Compound  Symmetry  System  Method  Remark  Result  experiment
In5As3Se3  Cm  -  a search for surface states (r²SCAN)  may differ on a face or cut of like energy  semilocal-DFT surface bandgap 0.76 eV  -
Zr₄GaN₂ (130)  No. 63  -  the study of adsorption in HSE06 (starting from r²SCAN's structures)  -  DFT-HSE06 adsorption energy of atomic hydrogen -1.54 eV; DFT-HSE06 adsorption energy of atomic nitrogen -2.43 eV; hydrogen adsorption energy minus nitrogen adsorption energy with the HSE06 hybrid functional 0.89 eV  -
perovskite TlCrO₃  -  -  r²SCAN+U  -  shear modulus G 90 GPa; E 234 GPa  -
HfRhCu2  I4/mmm  -  r²SCAN+rVV10  -  formation energy per atom -0.5 eV/atom  -
SrCuSn₂  No. 63  -  r²SCAN+rVV10  -  density 6.44 g/cm3; energy relative to competing phases -13 meV per atom; cohesion energy 3.74 eV/atom; D(E_F) 0.31 per eV per atom  -
L12 Pd3Sn  Pm-3m  (211) surface  GGA-PBEsol  -  E_vac − E_F 4.6 eV  -
Ta₃AlC₂  No. 194  -  r²SCAN  -  density 12.46 g/cm3; energy relative to competing phases -14 meV per atom; cohesion energy 7.73 eV/atom; D(E_F) 0.07 per eV per atom  density 12.2 g/cm³ (theoretical density from lattice parameters)
Ni2Mn3O8  Pmn21  -  r²SCAN+U+rVV10  -  highest magnetic moment on any atom 2.59 Bohr magnetons; magnetisation μ_0M 0.45 T; energy gain of the FM state over the most stable alternative spin configuration -47 meV per magnetic atom  -
PdAu (011̄2)  No. 166  -  PET-MAD, on structures that it relaxed and DFT didn't  on (01−12), next to Pd  E_a(CH₄(g) dissociative adsorption, MLIP//MLIP) 0.61 eV; MLIP activation barrier E_a for dissociation of adsorbed CH₄ at MLIP-optimized geometries 0.87 eV; MLIP transition-state energy for CH₄ dissociation on MLIP-relaxed structures 0.61 eV  -
Na₄CdP₂  No. 166  -  r²SCAN  -  magnetization M 0.0 Bohr magnetons per atom  -
PbBi2S4  Pnma  (100) surface  r²SCAN+rVV10  -  ionisation energy 5.3 eV  -
α-trizinc diphosphide  No. 137  -  derived from HSE06, and from the study of doping limits (r²SCAN, against HSE06's band edges)  -  energy difference between the n-type and p-type doping limits 0.92 eV  -
MgCdSe₂  No. 115  -  an optimally tuned hybrid (PBE-based, with a spin-orbit correction)  -  min. direct gap minus E_g (optimally tuned hybrid DFT) 0.00 eV  -
Ce₃Au₂Sb₃ (101̄2)  No. 194  -  r²SCAN  -  specific surface energy 0.9 J/m^2  -
Li₂ZnSnTe₄  No. 121  face: (1 1 8)  r²SCAN+rVV10  with most of the surface rearranged  Wulff-averaged surface energy 0.44 J/m^2; Wulff area ratio A_{hkl}/A_total for the dominant form 37 %; flatness of the crystal's equilibrium form 1.01; elongation of the crystal's equilibrium form 1; Wulff shape sphericity Ψ 0.96; E_form (5 nm NP) -0.527 eV/atom  -
Hf3Te  I-4  -  r²SCAN+rVV10  -  calculated energy gap 0.0 eV  -
MnPt₃B (111)  No. 221  -  r²SCAN  perhaps lowered by a distortion  specific surface energy 0.8 J/m^2  -
YZr2N3  P-3m1  (01-13) surface  r²SCAN  -  E_vac − E_F 2.4 eV  -
BaInAs  P4/nmm  -  r²SCAN  -  magnetization M 0.0 Bohr magnetons per atom  -
calcium molybdenum oxide (CaMoO₄)  No. 141  -  r²SCAN+rVV10  -  mean atomic volume 15 Å³ per atom  CaMoO4 (I41/a): volume 12.98 Å³/atom (diffraction)
Bi2Ti2O7  Fd-3m  (210) surface  r²SCAN  perhaps lowered by a distortion  specific surface energy 0.8 J/m^2  -
Ra2Mg(PO4)2  P21/c  -  r²SCAN  -  density 5.54 g/cm3; energy relative to competing phases -7 meV per atom; cohesion energy 5.63 eV/atom  -
RbGdPdO₃ (001)  No. 12  -  r²SCAN+rVV10  -  specific surface energy 0.6 J/m^2  -
Co2PtTe6  P-31m  -  r²SCAN+rVV10  -  calculated energy gap 0.0 eV  -